Simulation summary

Q: What does DFT-LDA give for the (001) surface of alpha-cristobalite SiO2 (P41212) (8.6 Å film)?
A: The CBM depth below vacuum is 4.57 eV.
As measured, SiO2 (phase not stated) has an electron affinity of 0.9 eV.

Q: What does MACE-MPA-0 (machine-learned potential) give for BaCo2As2O8 (R-3)?
A: The atomic volume is 14.1 Å³/atom.
In experiments on it, the volume is 13.08 Å³/atom (293 K, diffraction).